At the Boltzmann equation in r²SCAN level, Fe<sub>2</sub>SiSe<sub>4</sub> (Pnma, no. 62) shows a fraction of the phonon thermal conductivity carried by interband tunneling at room temperature (r2SCAN BTE) of 12.94 % and a ⟨Γ/ω⟩ (phonon BTE, r2SCAN, 300 K) of 1.98 %. At the Boltzmann equation in r²SCAN level, Cu6CdFe2Sn3S12 (I-4) shows a fraction of the phonon thermal conductivity carried by interband tunneling at room temperature (r2SCAN BTE) of 4.26 % and a ⟨Γ/ω⟩ (phonon BTE, r2SCAN, 300 K) of 2.71 %. At the Boltzmann equation in r²SCAN+rVV10 level, ordered AgGaTe<sub>1.5</sub>Se<sub>0.5</sub> (C2, no. 5) shows a fraction of the phonon thermal conductivity carried by interband tunneling at room temperature (r2SCAN BTE) of 8.81 %, a ratio of maximum to minimum directional lattice thermal conductivity at room temperature from the Boltzmann transport equation with the r2SCAN functional of 1.15, a r2SCAN BTE phonon thermal conductivity κ<sub>ph</sub> in the direction of poorest heat conduction at room temperature of 0.96 W/m·K, a ⟨Γ/ω⟩ (phonon BTE, r2SCAN, 300 K) of 4.05 % and a mean phonon thermal conductivity κ<sub>ph</sub> at room temperature calculated using r2SCAN with van der Waals corrections of 1.05 W/m·K. According to Boltzmann equation in r²SCAN, CuPt-ordered GaAlAs2 (R3m) has a fraction of the phonon thermal conductivity carried by interband tunneling at room temperature (r2SCAN BTE) of 0.15 %, a ratio of maximum to minimum directional lattice thermal conductivity at room temperature from the Boltzmann transport equation with the r2SCAN functional of 1.18, a r2SCAN BTE phonon thermal conductivity κ<sub>ph</sub> in the direction of poorest heat conduction at room temperature of 39.22 W/m·K, a ⟨Γ/ω⟩ (phonon BTE, r2SCAN, 300 K) of 0.31 % and an orientation-averaged phonon thermal conductivity at room temperature from r²SCAN Boltzmann transport calculations of 43.91 W/m·K. In experiments on Al0.5Ga0.5As (alloy, F-43m), the thermal conductivity is 11 W/(m K) (alloy). At the Boltzmann equation in r²SCAN level, Lu6UO12 (R-3) shows a fraction of the phonon thermal conductivity carried by interband tunneling at room temperature (r2SCAN BTE) of 8.65 %, a ratio of maximum to minimum directional lattice thermal conductivity at room temperature from the Boltzmann transport equation with the r2SCAN functional of 1.37, a r2SCAN BTE phonon thermal conductivity κ<sub>ph</sub> in the direction of poorest heat conduction at room temperature of 4.58 W/m·K and a ⟨Γ/ω⟩ (phonon BTE, r2SCAN, 300 K) of 2.09 %. At the Boltzmann equation in r²SCAN+rVV10 level, Pt<sub>2</sub>KSe<sub>3</sub> (R-3m, no. 166) shows a fraction of the phonon thermal conductivity carried by interband tunneling at room temperature (r2SCAN BTE) of 2.83 %, a ratio of maximum to minimum directional lattice thermal conductivity at room temperature from the Boltzmann transport equation with the r2SCAN functional of 4.99, a r2SCAN BTE phonon thermal conductivity κ<sub>ph</sub> in the direction of poorest heat conduction at room temperature of 1.00 W/m·K, a ⟨Γ/ω⟩ (phonon BTE, r2SCAN, 300 K) of 1.13 % and an orientation-averaged phonon thermal conductivity at room temperature from r²SCAN Boltzmann transport calculations of 3.65 W/m·K. At the Boltzmann equation in r²SCAN level, Mg<sub>2</sub>K<sub>2</sub>Si<sub>2</sub>O<sub>7</sub> (P-31m, no. 162) shows a fraction of the phonon thermal conductivity carried by interband tunneling at room temperature (r2SCAN BTE) of 6.46 %, a ratio of maximum to minimum directional lattice thermal conductivity at room temperature from the Boltzmann transport equation with the r2SCAN functional of 1.48, a r2SCAN BTE phonon thermal conductivity κ<sub>ph</sub> in the direction of poorest heat conduction at room temperature of 6.01 W/m·K, a ⟨Γ/ω⟩ (phonon BTE, r2SCAN, 300 K) of 1.56 % and an orientation-averaged phonon thermal conductivity at room temperature from r²SCAN Boltzmann transport calculations of 6.97 W/m·K. At the Boltzmann equation in r²SCAN level, 2H-SiC (P63mc) shows a fraction of the phonon thermal conductivity carried by interband tunneling at room temperature (r2SCAN BTE) of 0.01 %, a ratio of maximum to minimum directional lattice thermal conductivity at room temperature from the Boltzmann transport equation with the r2SCAN functional of 1.17, a r2SCAN BTE phonon thermal conductivity κ<sub>ph</sub> in the direction of poorest heat conduction at room temperature of 428.99 W/m·K, a ⟨Γ/ω⟩ (phonon BTE, r2SCAN, 300 K) of 0.13 % and a r2SCAN direction-averaged lattice thermal conductivity κ<sub>L</sub> at room temperature of 477.4 W/m·K. Experimentally, SiC (α, P63mc) has a thermal conductivity of 490 W/(m K) (300 K). According to Boltzmann equation in r²SCAN+rVV10, chalcostibite CuSbS2 (Pnma) has a fraction of the phonon thermal conductivity carried by interband tunneling at room temperature (r2SCAN BTE) of 3.74 %, a ratio of maximum to minimum directional lattice thermal conductivity at room temperature from the Boltzmann transport equation with the r2SCAN functional of 2.30, a r2SCAN BTE phonon thermal conductivity κ<sub>ph</sub> in the direction of poorest heat conduction at room temperature of 2.05 W/m·K, a ⟨Γ/ω⟩ (phonon BTE, r2SCAN, 300 K) of 3.48 % and an orientation-averaged phonon thermal conductivity at room temperature from r²SCAN Boltzmann transport calculations of 3.41 W/m·K. Experiment gives it a thermal conductivity of 1.5 W/(m K) (300 K). At the Boltzmann equation in r²SCAN level, KAs (P212121) shows a fraction of the phonon thermal conductivity carried by interband tunneling at room temperature (r2SCAN BTE) of 19.86 %, a ratio of maximum to minimum directional lattice thermal conductivity at room temperature from the Boltzmann transport equation with the r2SCAN functional of 1.79, a r2SCAN BTE phonon thermal conductivity κ<sub>ph</sub> in the direction of poorest heat conduction at room temperature of 0.56 W/m·K, a ⟨Γ/ω⟩ (phonon BTE, r2SCAN, 300 K) of 3.70 % and an orientation-averaged phonon thermal conductivity at room temperature from r²SCAN Boltzmann transport calculations of 0.73 W/m·K. According to Boltzmann equation in r²SCAN, AlZnSbTe (R3m, no. 160) has a fraction of the phonon thermal conductivity carried by interband tunneling at room temperature (r2SCAN BTE) of 0.26 %, a ratio of maximum to minimum directional lattice thermal conductivity at room temperature from the Boltzmann transport equation with the r2SCAN functional of 1.12, a r2SCAN BTE phonon thermal conductivity κ<sub>ph</sub> in the direction of poorest heat conduction at room temperature of 14.38 W/m·K, a ⟨Γ/ω⟩ (phonon BTE, r2SCAN, 300 K) of 0.66 % and an orientation-averaged phonon thermal conductivity at room temperature from r²SCAN Boltzmann transport calculations of 15.53 W/m·K. At the Boltzmann equation in r²SCAN level, ordered CuBTe<sub>1.5</sub>Se<sub>0.5</sub> (C2, no. 5) shows a fraction of the phonon thermal conductivity carried by interband tunneling at room temperature (r2SCAN BTE) of 1.10 %, a ratio of maximum to minimum directional lattice thermal conductivity at room temperature from the Boltzmann transport equation with the r2SCAN functional of 1.12, a r2SCAN BTE phonon thermal conductivity κ<sub>ph</sub> in the direction of poorest heat conduction at room temperature of 7.97 W/m·K, a ⟨Γ/ω⟩ (phonon BTE, r2SCAN, 300 K) of 0.95 % and a r2SCAN direction-averaged lattice thermal conductivity κ<sub>L</sub> at room temperature of 8.58 W/m·K. According to Boltzmann equation in r²SCAN, MgP<sub>2</sub>O<sub>6</sub> (magnesium metaphosphate) (C2/c, no. 15) has a fraction of the phonon thermal conductivity carried by interband tunneling at room temperature (r2SCAN BTE) of 4.93 %, a ratio of maximum to minimum directional lattice thermal conductivity at room temperature from the Boltzmann transport equation with the r2SCAN functional of 2.69, a r2SCAN BTE phonon thermal conductivity κ<sub>ph</sub> in the direction of poorest heat conduction at room temperature of 4.93 W/m·K, a ⟨Γ/ω⟩ (phonon BTE, r2SCAN, 300 K) of 1.32 % and a r2SCAN direction-averaged lattice thermal conductivity κ<sub>L</sub> at room temperature of 7.9 W/m·K. According to Boltzmann equation in r²SCAN, ordered Mg<sub>0.25</sub>Hg<sub>0.5</sub>Cd<sub>0.25</sub>Te (I-42m, no. 121) has a fraction of the phonon thermal conductivity carried by interband tunneling at room temperature (r2SCAN BTE) of 10.00 %, a ratio of maximum to minimum directional lattice thermal conductivity at room temperature from the Boltzmann transport equation with the r2SCAN functional of 1.42, a r2SCAN BTE phonon thermal conductivity κ<sub>ph</sub> in the direction of poorest heat conduction at room temperature of 0.63 W/m·K, a ⟨Γ/ω⟩ (phonon BTE, r2SCAN, 300 K) of 5.30 % and a r2SCAN direction-averaged lattice thermal conductivity κ<sub>L</sub> at room temperature of 0.80 W/m·K. At the Boltzmann equation in r²SCAN level, In2TiO5 (Pnma) shows a fraction of the phonon thermal conductivity carried by interband tunneling at room temperature (r2SCAN BTE) of 15.29 %, a ratio of maximum to minimum directional lattice thermal conductivity at room temperature from the Boltzmann transport equation with the r2SCAN functional of 1.31, a r2SCAN BTE phonon thermal conductivity κ<sub>ph</sub> in the direction of poorest heat conduction at room temperature of 4.49 W/m·K, a ⟨Γ/ω⟩ (phonon BTE, r2SCAN, 300 K) of 3.48 % and a r2SCAN direction-averaged lattice thermal conductivity κ<sub>L</sub> at room temperature of 5.23 W/m·K. According to Boltzmann equation in r²SCAN+rVV10, MgCdZn2Te4 (I-42m) has a fraction of the phonon thermal conductivity carried by interband tunneling at room temperature (r2SCAN BTE) of 1.37 %, a ratio of maximum to minimum directional lattice thermal conductivity at room temperature from the Boltzmann transport equation with the r2SCAN functional of 1.13, a r2SCAN BTE phonon thermal conductivity κ<sub>ph</sub> in the direction of poorest heat conduction at room temperature of 5.77 W/m·K, a ⟨Γ/ω⟩ (phonon BTE, r2SCAN, 300 K) of 1.16 % and a mean phonon thermal conductivity κ<sub>ph</sub> at room temperature calculated using r2SCAN with van der Waals corrections of 6.28 W/m·K. According to Boltzmann equation in r²SCAN, cuspidine-type Ga<sub>2</sub>Gd<sub>4</sub>O<sub>9</sub> has a fraction of the phonon thermal conductivity carried by interband tunneling at room temperature (r2SCAN BTE) of 20.24 % and a ⟨Γ/ω⟩ (phonon BTE, r2SCAN, 300 K) of 3.32 %. At the Boltzmann equation in r²SCAN+rVV10 level, GeSe<sub>2</sub> (germanium(IV) selenide) (R-3m, no. 166) shows a fraction of the phonon thermal conductivity carried by interband tunneling at room temperature (r2SCAN BTE) of 3.45 % and a ⟨Γ/ω⟩ (phonon BTE, r2SCAN, 300 K) of 2.42 %. At the Boltzmann equation in r²SCAN level, antifluorite dimagnesium silicide shows a fraction of the phonon thermal conductivity carried by interband tunneling at room temperature (r2SCAN BTE) of 1.04 %, a ratio of maximum to minimum directional lattice thermal conductivity at room temperature from the Boltzmann transport equation with the r2SCAN functional of 1.00, a r2SCAN BTE phonon thermal conductivity κ<sub>ph</sub> in the direction of poorest heat conduction at room temperature of 12.44 W/m·K, a ⟨Γ/ω⟩ (phonon BTE, r2SCAN, 300 K) of 1.39 % and a r2SCAN direction-averaged lattice thermal conductivity κ<sub>L</sub> at room temperature of 12.4 W/m·K. Experimentally, it has a thermal conductivity of 7.9 W/(m K) (298 K, lattice part). According to Boltzmann equation in r²SCAN, half-Heusler SnPdTi has a fraction of the phonon thermal conductivity carried by interband tunneling at room temperature (r2SCAN BTE) of 0.49 %, a ratio of maximum to minimum directional lattice thermal conductivity at room temperature from the Boltzmann transport equation with the r2SCAN functional of 1.00, a r2SCAN BTE phonon thermal conductivity κ<sub>ph</sub> in the direction of poorest heat conduction at room temperature of 14.55 W/m·K, an average frequency-normalised phonon broadening at room temperature at the r2SCAN level of 0.6 % and an orientation-averaged phonon thermal conductivity at room temperature from r²SCAN Boltzmann transport calculations of 14.55 W/m·K. According to Boltzmann equation in r²SCAN, LaCN<sub>2</sub>Cl (P2<sub>1</sub>/m, no. 11) has a fraction of the phonon thermal conductivity carried by interband tunneling at room temperature (r2SCAN BTE) of 5.34 %, a ratio of maximum to minimum directional lattice thermal conductivity at room temperature from the Boltzmann transport equation with the r2SCAN functional of 1.54, a r2SCAN BTE phonon thermal conductivity κ<sub>ph</sub> in the direction of poorest heat conduction at room temperature of 2.75 W/m·K, a ⟨Γ/ω⟩ (phonon BTE, r2SCAN, 300 K) of 1.97 % and an orientation-averaged phonon thermal conductivity at room temperature from r²SCAN Boltzmann transport calculations of 3.67 W/m·K. At the Boltzmann equation in r²SCAN level, ZrCa<sub>4</sub>N<sub>4</sub> (P-1, no. 2) shows a fraction of the phonon thermal conductivity carried by interband tunneling at room temperature (r2SCAN BTE) of 6.57 %, a ratio of maximum to minimum directional lattice thermal conductivity at room temperature from the Boltzmann transport equation with the r2SCAN functional of 1.17, a r2SCAN BTE phonon thermal conductivity κ<sub>ph</sub> in the direction of poorest heat conduction at room temperature of 6.62 W/m·K, a ⟨Γ/ω⟩ (phonon BTE, r2SCAN, 300 K) of 1.63 %, an orientation-averaged phonon thermal conductivity at room temperature from r²SCAN Boltzmann transport calculations of 7.16 W/m·K and a direction-averaged κ<sub>L</sub> (r2SCAN, 300 K, 20 nm grains) of 3 W/m·K. At the Boltzmann equation in r²SCAN level, RbGe (I41/acd) shows a fraction of the phonon thermal conductivity carried by interband tunneling at room temperature (r2SCAN BTE) of 38.09 %, a ratio of maximum to minimum directional lattice thermal conductivity at room temperature from the Boltzmann transport equation with the r2SCAN functional of 1.14, a r2SCAN BTE phonon thermal conductivity κ<sub>ph</sub> in the direction of poorest heat conduction at room temperature of 0.35 W/m·K, a ⟨Γ/ω⟩ (phonon BTE, r2SCAN, 300 K) of 3.74 % and an orientation-averaged phonon thermal conductivity at room temperature from r²SCAN Boltzmann transport calculations of 0.38 W/m·K. According to Boltzmann equation in r²SCAN+D4, ordered GeSe<sub>0.5</sub>S<sub>0.5</sub> (Pmc2<sub>1</sub>, no. 26) has a fraction of the phonon thermal conductivity carried by interband tunneling at room temperature (r2SCAN BTE) of 2.00 %, an orientation-averaged phonon thermal conductivity at room temperature from r²SCAN Boltzmann transport calculations of 4.92 W/m·K, an average frequency-normalised phonon broadening at room temperature from r2SCAN including dispersion interactions of 1.2 %, a r2SCAN BTE phonon thermal conductivity κ<sub>ph</sub> in the direction of poorest heat conduction at room temperature of 1.62 W/m·K and a lattice thermal conductivity anisotropy κ<sub>max</sub>/κ<sub>min</sub> at room temperature (dispersion-corrected r2SCAN) of 5.98.